DFT results

As measured, PdCu3 (Pm-3m) has a volume of 12.56 Å³/atom (diffraction). With PET-MAD-S 1.6 (machine-learned potential), we obtain for L12 PdCu3 a volume of 12 Å³/atom. In the lab, unstrained CdS (P63mc) shows an electron mass of 0.21 m_e (average weighted mass). Calculations on cubic CdS (F-43m, No. 216) ((111)-plane biaxial strain: -1.5%) with DFT-LDA yield a mean electron mass of 0.09 m_e. Calculations on YGa5N6 (Cm, No. 8) with PBE0@PBE yield a theoretical band gap of 3.5 eV. Calculations on SnSi3Ge4 (Pmm2, No. 25) with GGA-PBEsol yield a volume of 23 Å³/atom. With GFN1-xTB (tight binding), we obtain for GaAlPAs (R3m, No. 160) (+1% biaxial (11-20) strain at constant perpendicular cell length) an energy relative to the unstrained cell of 2.085 meV/atom and a mean in-plane stress, positive in tension of 1.445 GPa. Calculations on a freestanding sheet of TaS2 (in-plane εxx = εyy = +3%) with PBEsol+SOC yield a density of states within about 0.2 eV of the Fermi level of 0.574 states/eV per atom. With GGA-PBEsol, we obtain for InGaAl2P4 (Pm, No. 6) (uniaxially strained by -0.75% along [010]) a hole mass (harmonic mean over directions) of 0.359 m_e, an energy relative to the unstrained cell of 0.461 meV/atom and a uniaxial stress, positive in tension of -0.882 GPa. Calculations on Ti2ZrMoSi4 (Pm, No. 6) (uniaxially strained by +2.4% along [100]) with DFT-LDA yield a volume of 15 Å³/atom. With GGA-PBE, we obtain for FePtPdNi (P2/m, No. 10) (uniaxially strained by +3% along [100]) a volume of 14 Å³/atom. Calculations on Bi5AsSe4Te5 (P3m1, No. 156) with HSE06@PBE yield a theoretical band gap of 0.4 eV. With PET-OMat-S (machine-learned potential), we obtain for HfWTi3C5 (R3m, No. 160) a bulk modulus of 266 GPa. In the lab, unstrained CuGa2 (P4/mmm) shows a volume of 15.59 Å³/atom (diffraction). Calculations on theta-CuGa2 (uniaxially strained by +1% along [110]) with CHGNet 0.3.0 (machine-learned potential) yield a volume of 16 Å³/atom. Calculations on Cd3SeTe2 (P3m1, No. 156) (ε = -3.6% along [0001], all other strain components zero) with DFT-LDA (remark: without LO-TO splitting) yield a top optical phonon of 197 cm-1. Calculations on In3AlGa2P3As3 (P31c, No. 159) with GGA-PBE yield a volume of 25 Å³/atom. As measured, CdCr2S4 (Fd-3m) has an ordered moment of 3 μB (normal cubic spinel, single crystal, for Cr, 2 K, SQUID magnetometry). With HSEsol, we obtain for spinel CdCr2S4 (Fd-3m) a largest spin moment on one atom of 3.139 μB. Calculations on Ru3Rh (Pmm2, No. 25) with DFT-LDA yield a density of states within about 0.2 eV of the Fermi level of 0.927 states/eV per atom. With SevenNet-0 (machine-learned potential), we obtain for CoNiSi4 (P4/mmm, No. 123) ((001)-plane biaxial strain: +1%) a volume of 13 Å³/atom. Calculations on Mg2SiMoO7 (Cm) with GGA-PBEsol yield a mean distance from the Mg site to its 6 nearest neighbours of 2.126 Å. Calculations on Mg2GeSiN4 (Pc, No. 7) with PBEsol+D3(BJ) yield a hole mass (harmonic mean over directions) of 1.512 m_e. With DFT-LDA, we obtain for Ga2NCl (Pmn21, No. 31) a volume of 17 Å³/atom. Calculations on Cu3Au-type MnZn3 with GGA-PBE (remark: not the ground state) yield a net moment of 0.7 μB/atom. With vdW-DF-cx, we obtain for In3GaAs2Sb2 (R3m) (-1% uniaxial strain along [11-20]) an energy relative to the unstrained cell of 0.526 meV/atom and a uniaxial stress, positive in tension of -0.607 GPa. With r²SCAN, we obtain for a sheet of ReSSe (on the lattice of WSSe) (remark: doubtful) a work function of 4.4 eV. With DFT-LDA, we obtain for Mo4SSe7 (Pm, No. 6) ((001)-plane biaxial strain: -1.5%) a theoretical band gap of 0.9 eV.